Computed values

Crystal, Space group, Case, Functional, Remark, Volume [Å³/atom], measured
InScN2, P3m1, -, r2SCAN, -, 15, -
WHfN, Cm, -, PBEsol, -, 13, -
Ti6CN5, C2/m, -, GFN1-xTB (tight binding), -, 9, -
Ag3Li, P63/mmc, +2% biaxial strain in the (0001) plane, PBE, -, 18, -
magnesium tantalate, P-421m, -, PBEsol, -, 12, MgTa2O6 (P42/mnm): volume 11.38 Å³/atom (diffraction)
NiTiSi2, P4/mmm, -, SevenNet-l3i5 (machine-learned potential), -, 13, -
AlZr4N3, P63/mmc, at 2.5 GPa, LDA, -, 14, -
Al3PAs2, Imm2, -, PBEsol, -, 22, -
Cs6AuCuO2, P-6m2, -0.5% biaxial strain in the (0001) plane, MACE-MPA-0 (machine-learned potential), -, 39, -
lanthanum gallate, Imma, -0.75% biaxial strain in the (010) plane, r2SCAN+D4, -, 12, unstrained LaGaO3 (Pnma): volume 11.74 Å³/atom (diffraction)
C, Fd-3m, +1.2% biaxial strain in the (001) plane, PET-MAD-S 1.6 (machine-learned potential), -, 6, "unstrained C (Fd-3m): volume 5.67 Å³/atom (293 K, diffraction)"
α-germanium selenide, -, -, rev-vdW-DF2, -, 23, volume 22.91 Å³/atom (diffraction)
Si3CSn2, P3m1, +3% biaxial strain in the (0001) plane, PBEsol, -, 22, -
VNi3Si8, Cmmm, -, RPBE, -, 14, -
Hg2AsBr, P3m1, -, PBE, -, 34, -
RuHfSr2O6, C2/m, -1% biaxial strain in the (100) plane, MACE-MPA-0 (machine-learned potential), -, 13, -
LuLaMgO4, I4mm, -, PBEsol, -, 12, -
AuCu3-type In3Y, Pm-3m, -, PBEsol, -, 24, volume 24.33 Å³/atom (diffraction)
Zn3CdTe4, Amm2, -, PBE, -, 31, -
MgAl2ZrO6, Imm2, -, PBEsol, -, 10, -
AlGa2N2Sb, P3m1, -, PBE, -, 17, -
HgSrAsBr, Pmm2, -, PBEsol, -, 29, -
face-centered tetragonal indium, -, at 1 GPa, PBE, -, 27, In (I4/mmm) at ambient pressure: volume 26.14 Å³/atom (diffraction)
GaIrCu2, Fm-3m, -, PET-OMAD-S (machine-learned potential), -, 13, -
TiHfC2, P4/mmm, -, PBEsol, -, 11, -
Ca2PH, P-6m2, at 6 GPa, SCAN, -, 24, -
cinnabar-type cadmium telluride, -, -0.75% biaxial strain in the (0001) plane, MACE-MPA-0 (machine-learned potential), -, 32, unstrained CdTe (F-43m): volume 34.01 Å³/atom (diffraction)
beta-VSO5, Pnma, -, PBE+U, -, 12, volume 11.72 Å³/atom (diffraction)
Ga5ScN6, P3m1, -, PBE, -, 12, -
BiSb3Se6, R3m, -, PBE+D3, -, 28, -
CdNaSb, Pnma, -2.4% biaxial strain in the (100) plane, r2SCAN+D3(BJ), -, 25, -
AlBNAs, P-6m2, -, PET-OMAD-S+D3(BJ) (machine-learned potential), doubtful: it relaxed to a cell whose proportions differ from the given one's by over 8%, 16, -